Calculated properties

Crystal & Symmetry & Case & Method & Result & measured \\
\hline
Si3GeSn2 & P3m1, #156 & aluminum on the silicon site (AlSi) (site 5 of 6), site fraction 1/18 & GGA-PBEsol & DOS within ~0.4 eV of EF 0.175 states/eV per atom & - \\
CdAgKS2 & P2/c, #13 & neutral missing cadmium atom (VCd), 30 atoms per supercell & r2SCANh & calculated maximum gap around the Fermi energy 2.594 eV; calculated occupied-unoccupied gap 2.594 eV & undoped CdAgKS2 (alloy, P-3m1): band gap 1.92 eV (diffuse reflectance) \\
γ-tellurium(IV) oxide & - & phosphorus on the oxygen site (PO) (next to 1 Te), site fraction 1/16 & r2SCAN+D3(BJ) & total magnetic moment per cell 1 μB; largest atomic spin magnetic moment 0.533 μB & - \\
RhYH6 & R-3m, #166 & - & GGA-PBEsol & lattice parameter along the a axis 4.388 angstrom; unit-cell parameter c 11.35 angstrom & - \\